First-principles data

Q: What does PBEsol give for ordered AgInTe₁.₅Se₀.₅ (#7)?
A: The volume is 31.3 Å³/atom.

Q: What does PET-OMat-S (machine-learned potential) give for Nb₄O₅ (#137) (-0.8% isotropic strain within the (110) plane)?
A: The volume is 12.2 Å³/atom.
In the lab, unstrained Nb4O5 (P42/nmc) shows a volume of 11.83 Å³/atom (diffraction).